Calculated properties

Compound  Space group  Case  expt.  Functional  Result
TiPt8  -  (100) film, about 8 Å thick  -  GGA-PBEsol  a-axis lattice constant 3.892 Å; b-axis lattice constant 8.299 Å; average nearest-neighbor distance 2.680 Å; geometric thickness (center to center of the outermost atoms) 6.826 Å
ordered Zr0.25Ti0.75Se2  -  two-dimensional crystal  -  r²SCAN  a-axis lattice constant 7.257 Å; geometric thickness (center to center of the outermost atoms) 3.080 Å
hafnium niobium titanium oxide HfNbTi2O8  #25  F replacing O (F_{O}) (site 8 of 8), 1 in 16  -  r²SCAN  a-axis lattice constant 3.901 Å; b-axis lattice constant 3.927 Å; c lattice constant 9.722 Å; ⟨d⟩ from the doped site to its 3 NNs 2.161 Å; per-atom volume change ΔV/V0 -0.424 %
Ta2W3S8Se2  P1  Sb substituting for Ta (site 2 of 2), 1 in 4  -  r2SCAN+D3(BJ)  a-axis lattice constant 3.298 Å; b-axis lattice constant 6.495 Å; c lattice constant 14.45 Å; ⟨d⟩ from the doped site to its 6 NNs 2.613 Å; per-atom volume change ΔV/V0 2.701 %
Na3Ce2C4O12F  P63/mmc  -  a = 5.061, c = 22.82 Å (diffraction)  GGA-PBEsol  a-axis lattice constant 5.059 Å; c lattice constant 22.55 Å; crystallographic density Dx 4.043 g cm⁻³; average nearest-neighbor distance 1.598 Å; average distance from Na to its 6 nearest neighbors 2.529 Å
β-SrHN  -  -  -  GGA-PBEsol  a-axis lattice constant 7.462 Å; b-axis lattice constant 3.897 Å; c lattice constant 5.577 Å; crystallographic density Dx 4.204 g cm⁻³; average nearest-neighbor distance 1.533 Å; shortest interatomic contact 1.042 Å
Hg2Zn4S3Se3  #1  Bi replacing S (Bi_{S}) (site 2 of 3), 1 in 6  -  r²SCAN  a-axis lattice constant 3.944 Å; b-axis lattice constant 6.719 Å; c lattice constant 10.98 Å; ⟨d⟩ from the doped site to its 4 NNs 2.712 Å; per-atom volume change ΔV/V0 3.348 %
magnesium manganese oxide Mg6MnO8  #225  Na replacing Mg (Na_{Mg}), 16.7% Na  -  r²SCAN  a-axis lattice constant 8.456 Å; ⟨d⟩ from the doped site to its 6 NNs 2.202 Å; per-atom volume change ΔV/V0 3.349 %
ordered SnS1.6Se0.4  #164  Bi replacing Sn (Bi_{Sn}) (site 1 of 3), 1 in 15  -  r2SCAN+D3(BJ)  a-axis lattice constant 3.707 Å; c lattice constant 30.06 Å; ⟨d⟩ from the doped site to its 6 NNs 2.721 Å; per-atom volume change ΔV/V0 0.850 %
InGa6As3Sb4  #44  -  -  r²SCAN  a-axis lattice constant 4.241 Å; b-axis lattice constant 4.242 Å; c lattice constant 41.95 Å
NaO2Br  #14  Cl replacing Br (Cl_{Br}), 12.5% Cl  -  HSE  a-axis lattice constant 4.419 Å; b-axis lattice constant 11.27 Å; c lattice constant 6.531 Å; ⟨d⟩ from the doped site to its 2 NNs 1.561 Å; per-atom volume change ΔV/V0 0.362 %
GaAl4P2As3  #119  -  -  HSE  a-axis lattice constant 3.959 Å; c lattice constant 27.98 Å; crystallographic density Dx 3.518 g cm⁻³; average nearest-neighbor distance 2.417 Å; shortest interatomic contact 2.387 Å
niobium oxide Nb4O5  #137  Zr replacing Nb (Zr_{Nb}), 1 in 16  -  r²SCAN  a-axis lattice constant 6.672 Å; c lattice constant 4.856 Å; ⟨d⟩ from the doped site to its 5 NNs 2.120 Å; per-atom volume change ΔV/V0 1.258 %
Y3Ir2AgIn3 intermetallic  #157  Zn replacing Ir (Zn_{Ir}), 1 in 6  -  r²SCAN  a-axis lattice constant 7.743 Å; c lattice constant 3.796 Å; ⟨d⟩ from the doped site to its 9 NNs 3.033 Å; per-atom volume change ΔV/V0 0.675 %
francium lithium aluminum fluoride Fr2LiAlF6  #164  Cs replacing Fr (Cs_{Fr}), 1 in 6  -  r²SCAN  a-axis lattice constant 6.309 Å; c lattice constant 4.994 Å; ⟨d⟩ from the doped site to its 12 NNs 3.245 Å; per-atom volume change ΔV/V0 -0.983 %
cobalt boride CoB  #141  Ni replacing Co (Ni_{Co}), 1 in 16  -  GGA-PBEsol  a-axis lattice constant 2.917 Å; c lattice constant 14.31 Å; ⟨d⟩ from the doped site to its 7 NNs 2.139 Å; per-atom volume change ΔV/V0 0.128 %
Sc3Ru2Co intermetallic  #123  -  -  r²SCAN  a-axis lattice constant 3.170 Å; c lattice constant 9.455 Å; crystallographic density Dx 6.919 g cm⁻³; average nearest-neighbor distance 2.734 Å; shortest interatomic contact 2.725 Å
YNbSn intermetallic  #129  -  -  r²SCAN  a-axis lattice constant 4.221 Å; c lattice constant 8.090 Å
trirutile-type MgBi2O6  -  -  a = 4.826, c = 9.719 Å (powder)  HSE  a-axis lattice constant 4.831 Å; c lattice constant 9.682 Å
LaAlGe  P63/mmc  In substituting for Al, 1 in 12  -  r²SCAN  a-axis lattice constant 4.295 Å; c lattice constant 18.01 Å; ⟨d⟩ from the doped site to its 3 NNs 2.633 Å; per-atom volume change ΔV/V0 1.101 %
Sr2Ag3AlSn4 intermetallic  #115  -  -  r²SCAN  a-axis lattice constant 4.539 Å; c lattice constant 12.25 Å
BaAu2GeTe4  #23  Si replacing Ge (Si_{Ge}), 1 in 4  -  r²SCAN  a-axis lattice constant 7.229 Å; b-axis lattice constant 8.486 Å; c lattice constant 8.882 Å; ⟨d⟩ from the doped site to its 4 NNs 2.541 Å; per-atom volume change ΔV/V0 -0.346 %
barium titanium vanadium oxide BaTiV2O8  #12  As replacing O (As_{O}) (site 1 of 3), 1 in 32  -  r²SCAN  a-axis lattice constant 8.822 Å; b-axis lattice constant 5.596 Å; c lattice constant 7.578 Å; per-atom volume change ΔV/V0 1.453 %
Ga4NAs2Sb  #82  Se replacing Sb (Se_{Sb}), 1 in 4  -  r²SCAN  a-axis lattice constant 5.512 Å; c lattice constant 10.79 Å; ⟨d⟩ from the doped site to its 4 NNs 2.553 Å; per-atom volume change ΔV/V0 -0.778 %
ordered Cd0.75Hg0.25S  #6  In replacing Hg (In_{Hg}), 1 in 4  -  r²SCAN  a-axis lattice constant 6.810 Å; b-axis lattice constant 4.192 Å; c lattice constant 7.233 Å; ⟨d⟩ from the doped site to its 4 NNs 2.508 Å; per-atom volume change ΔV/V0 0.994 %
Co13Pt3 intermetallic  #187  Fe replacing Pt (Fe_{Pt}) (site 1 of 2), 1 in 9  -  GGA-PBEsol  a-axis lattice constant 5.065 Å; c lattice constant 8.155 Å; ⟨d⟩ from the doped site to its 12 NNs 2.512 Å; per-atom volume change ΔV/V0 -0.756 %
SrCrF5  C2/c  -  -  r²SCAN  a-axis lattice constant 9.299 Å; b-axis lattice constant 6.715 Å; c lattice constant 7.713 Å
Hf2Zr2Ni3As8  P-4m2  Pb substituting for As (site 4 of 4), 12.5% Pb  -  r²SCAN  a-axis lattice constant 3.872 Å; c lattice constant 17.66 Å; ⟨d⟩ from the doped site to its 4 NNs 2.609 Å; per-atom volume change ΔV/V0 4.614 %
strontium molybdenum oxide Sr2MoO5  #12  vanadium replacing Mo, 1 in 4  -  r²SCAN  a-axis lattice constant 12.63 Å; b-axis lattice constant 6.157 Å; c lattice constant 7.111 Å; ⟨d⟩ from the doped site to its 4 NNs 1.720 Å; per-atom volume change ΔV/V0 -2.047 %
yttrium copper oxide YCuO3  #62  -  -  r²SCAN  a-axis lattice constant 6.213 Å; b-axis lattice constant 6.965 Å; c lattice constant 5.197 Å
Ge-III  -  substitutional Ni impurity (Ni_{Ge}) (site 1 of 2), 1 in 48  -  r²SCAN  a-axis lattice constant 5.938 Å; c lattice constant 7.091 Å; ⟨d⟩ from the doped site to its 4 NNs 2.347 Å; per-atom volume change ΔV/V0 -0.728 %
Ta3W2Mo intermetallic  -  (100)-oriented slab, about 8 Å thick (on the ordered crystal's own axes)  -  GGA-PBEsol  a-axis lattice constant 4.527 Å; b-axis lattice constant 7.800 Å; average nearest-neighbor distance 2.621 Å; geometric thickness (center to center of the outermost atoms) 7.065 Å